First-principles data

Compound; Space group; Theory; Remark; V/N [Å³ per atom]; experimental value
As₂SSe₂; No. 166; HSE06+D3; -; 22; -
InSiTe₃; No. 162; rev-vdW-DF2; -; 31; -
bcc V; -; DFT (PBEsol); -; 13; volume = 13.86 Å³/atom (diffraction)
CaCu4Zn2; I4/mmm; PET-OMat-S (machine-learned potential); -; 15; -
CaMg3La2Pt4; C222; DFT (PBEsol); -; 22; -
Zr₃Ti₂O₅; No. 12; DFT (PBEsol); -; 12; -
Ba6NiCu; P-31c; r²SCAN+rVV10; -; 49; -
Sb₄SeS₂Te₃; No. 8; rev-vdW-DF2; -; 29; -
YS2; P-1; DFT (PBEsol); -; 22; -
Al₂MoW₄; No. 166; EAM (force field); -; 16; -
Na2CuF4; P21/c; DFT (PBEsol); -; 12; volume = 12.26 Å³/atom (diffraction)
SrMgIrO₆; No. 149; MACE-MPA-0 (machine-learned potential); -; 14; -
Ba2Sr2SO3; I4/mmm; SG4; -; 22; -
La₆AlCrO₂; No. 225; DFT (PBEsol); doubtful: two programs disagree under PBEsol; 25; -
HfTi2Si3; C2; SevenNet-0 (machine-learned potential); -; 16; -
In₆TeSe₂S₁₂; No. 87; HSE06 hybrid DFT; -; 26; -